formula  symmetry  case  theory  calculated min. direct gap [eV]  expt.
tetragonal ordered Sn0.75Si0.25O2  P-4m2, no. 115  pressurized to 2.5 GPa  WC  2.005  -
MgO  Fm-3m  +2.25% uniaxial strain along [111], other dimensions held  HSE  6.324  unstrained MgO (rock-salt, Fm-3m): band gap = 7.8 eV (approximate)
trigonal SiO2  P-3m1, no. 164  -  HSE06+D3(BJ)  8.905  SiO2 (P42/mnm): optical gap = 8.75 eV (single crystal, 290 K, optical absorption threshold)
orthorhombic InSe  Pnnm, no. 58  -  DD-RSH-CAM  1.971  InSe (hexagonal layered): smallest direct gap = 1.4 eV